First-principles data

According to r²SCAN+rVV10, orthorhombic Y3AlO6 (Cmc2_1, no. 36) has a magnetic moment of 0.00 μB/atom. At the r2SCAN level, GdSiBO5 (P21/c) (remark: the magnetic order is undecided) shows a magnetic moment of 0.00 μB/atom. At the r²SCAN+U level, Gd7Cu16AuO32 (P1) shows a theoretical density of 7.54 g/cm3 and an energy relative to competing phases of 36 meV per atom. According to r2SCAN, cubic LaPrSn6 (Fm-3m, no. 225) has a volume per atom of 27.5 Å^3/atom. According to r2SCAN, orthorhombic Sr3LaAl8 (Pmm2, no. 25) has an E_form of -0.33 eV per atom. At the r²SCAN+rVV10 level, cubic Hg3ZnS4 (P-43m, no. 215) shows a theoretical density of 6.92 g/cm3, an energy relative to competing phases of 42 meV per atom and a cohesive energy (E_coh) of 2.41 eV per atom. At the r2SCAN level, BaCuScTe3 (Cmcm) shows a theoretical density of 5.87 g/cm3, an energy relative to competing phases of -23 meV per atom and a cohesive energy (E_coh) of 4.15 eV per atom. At the HSEsol level, orthorhombic Ba2MgS3 (Pnma, no. 62) shows a calculated energy gap of 3.08 eV. According to r2SCAN, Ca7MoO7 (P4/nmm) has a highest magnetic moment on any atom of 0.59 Bohr magnetons, a magnetization of 0.00 T and an energy by which FM order is favored over the best competing order of -20 meV per magnetic atom. At the HSE06 level, cubic boron nitride shows a calculated direct band gap of 10.61 eV. Experimentally, BN (hexagonal (h-BN), P63/mmc) has a smallest direct gap of 6.45 eV (film, doped, 300 K, photocurrent excitation spectroscopy). According to PBEsol, CaHf7S12 (C2/m) (compare: mixture) has a V_0 (PBEsol) of 20.65 Å^3/atom and an E_f (PBEsol) of -1.671 eV per atom. At the r²SCAN+rVV10 level, Ta3Se7 (P-3) shows a theoretical density of 7.73 g/cm3, an energy relative to competing phases of 45 meV per atom, a cohesive energy (E_coh) of 5.22 eV per atom and a density of states at the Fermi level of 0.56 per eV per atom. At the optB88-vdW level, the (001) surface of Ta4S (P4/nmm) shows a WF of 4.26 eV. At the r2SCAN level, the (11-23) surface of Li9Ir8Al19 (P-31m) shows a γ_surf of 1.44 J m⁻². According to r2SCAN, Cu3AsTe4 (Pmn21) has a bulk modulus of 56 GPa. At the HSEsol level, hexagonal NaMo3Se3 (P6_3/m, no. 176) shows an E_form of -0.76 eV per atom. According to r2SCAN, tetragonal LiCu4Ga15As10S10 (P-4, no. 81) has a volume per atom of 20.8 Å^3/atom. At the r2SCAN level, monoclinic Pd2GeSi (P2_1/m, no. 11) shows a magnetic moment of 0.00 μB/atom. At the r2SCAN level, tetragonal Li2BaSnSe4(1 1 0) surface (I-42m, no. 121) shows a γ_surf of 0.45 J m⁻². According to r²SCAN+rVV10, without spin-orbit coupling, averaged at 300 K, over all directions, monoclinic Na2GeSe3 (P2_1/c, no. 14) has an average hole effective mass of 0.80 m₀. According to r²SCAN+rVV10, orthorhombic lithium permanganate (Cmcm, no. 63) has a magnetic moment of 0.00 μB/atom. At the r2SCAN level, orthorhombic Rh3GaSb (Pnma, no. 62) shows a volume per atom of 16.2 Å^3/atom. According to RPA, on RPBE's structures, triclinic IrNb3Mo2Te8(0 0 1) surface (P1, no. 1) (sites: 1) (remark: relaxed again to a volume 11% larger than its try's) has an E_ads(H) from the RPA of -0.31 eV, an E_ads(S) from the RPA of -0.83 eV and an adsorption energy difference (H minus S) in the random phase approximation of 0.53 eV. According to r²SCAN+D4, rhombohedral GeSbI (R-3m, no. 166) has a volume per atom of 34.1 Å^3/atom.